Computed values

Task: estimate the r2SCAN+rVV10 result for Pb2Sb2S3Po2 (space group P-3m1).
Answer: energy of formation -0.40 eV per atom

Task: estimate the PBEsol result for YGa3 (space group Pm-3m) (-1% biaxial strain in the (001) plane).
Answer: lowest optical phonon at the zone centre (negative if imaginary) 89.25 cm⁻¹

Task: estimate the AM05 result for KAuCdSe2 (space group P2/c).
Answer: hole mass (harmonic mean over directions) 0.790 m_e

Q: What does evGW@r2SCAN give for LiScO2 (lithium scandate) (space group R-3m)?
A: The computed band gap is 6.30 eV.

In experiments on unstrained WAlO4 (C2/m), the volume is 9.78 Å³/atom (diffraction).
Task: estimate the r2SCAN result for WAlO4 (space group C2/m) (+2.4% biaxial strain in the (001) plane).
Answer: volume 10.2 Å³ per atom

Q: What does rev-vdW-DF2 give for HfTaC2 (space group R-3m) (-2% biaxial strain in the (10-10) plane)?
A: The volume is 11.2 Å³ per atom.

Q: What does LDA give for Ti4Rh4Sb3As (space group P-43m) (remark: doubtful: it includes the strain energy of another functional's geometry)?
A: The energy of formation is -0.85 eV per atom.

Q: What does PBEsol give for Mn2Pt5Co (space group P3m1) (+1.5% biaxial strain in the (0001) plane)?
A: The volume is 14.4 Å³ per atom.

Q: What does PET-MAD-S 1.6 (machine-learned potential) give for ordered Al0.625Ga0.375N (space group C222) (-0.75% uniaxial strain along [100])?
A: The energy relative to the unstrained cell is 0.733 meV/atom and the uniaxial stress, positive in tension is -3.623 GPa.

Q: What does PBEsol give for NbW2Mo8 (space group C2/m)?
A: The computed band gap is 0.00 eV.

Task: estimate the r2SCAN result for Lu3O4I (space group P4/mmm).
Answer: energy of formation -3.40 eV per atom

In experiments on V3Pt (Pm-3n) at ambient pressure, the volume is 13.95 Å³/atom (diffraction).
Q: What does MEAM (force field) give for A15 V3Pt (space group Pm-3n) (at 1.5 GPa)?
A: The volume is 13.9 Å³ per atom.

Q: What does PET-OMAD-S (machine-learned potential) give for Ca3YPt4 (space group I4/mmm)?
A: The volume is 20.2 Å³ per atom.

Task: estimate the rev-vdW-DF2 result for SbTeBr (space group P3m1) (on the lattice of SbSeBr).
Answer: computed smallest direct gap 0.608 eV

Task: estimate the r2SCAN result for CrFePt2 (space group C2/m).
Answer: density of states within about 0.4 eV of the Fermi level 0.984 states/eV per atom, spin polarisation near the Fermi level 9.28 % and largest spin moment on one atom 3.164 μB

Q: What does HSE06 give for BaLuMn2O6 (space group P4/mmm) (remark: doubtful: it includes the strain energy of another functional's geometry)?
A: The energy of formation is -2.40 eV per atom.

Task: estimate the PBEsol result for MgZnS2 (space group P-4m2) (+1.5% biaxial strain in the (001) plane, other dimensions held).
Answer: static permittivity 8.2

Q: What does PBEsol+D3(BJ)+U give for kesterite Cu2ZnGeTe4 (+1.5% uniaxial strain along [001])?
A: The energy relative to the unstrained cell is 0.758 meV/atom and the uniaxial stress, positive in tension is 0.657 GPa.

In experiments on CuAlS2 (I-42d), the refractive index is 2.4 (chalcopyrite).
Q: What does HSE06 give for chalcopyrite copper aluminum disulfide?
A: The onset of strong absorption (10 per μm) is 4.191 eV, the reflectance at 589 nm is 17.78 %, the refractive index at 589 nm is 2.458, the extinction coefficient at 589 nm is 0.000, the refractive index at 193 nm is 2.319 and the extinction coefficient at 193 nm is 1.050.

Q: What does SCAN give for CGe14Si (space group P3m1) (remark: doubtful: it includes the strain energy of another functional's geometry)?
A: The energy of formation is 0.20 eV per atom.

Q: What does PBEsol give for VCrMo2C2N2 (space group P-3m1)?
A: The density of states within about 0.4 eV of the Fermi level is 0.393 states/eV per atom.

Q: What does PBEsol give for ZnCd7SeTe7 (space group Pmm2)?
A: The hole mass (harmonic mean over directions) is 0.137 m_e.

Q: What does PBEsol give for Cu2SnSeS2 (space group Cc) (remark: without LO-TO splitting)?
A: The top optical phonon is 332 cm⁻¹.

Task: estimate the PBEsol result for Rh2CoPb (space group I4/mmm) (+4.5% shear strain between [001] and [100]).
Answer: net moment 0.56 μB per atom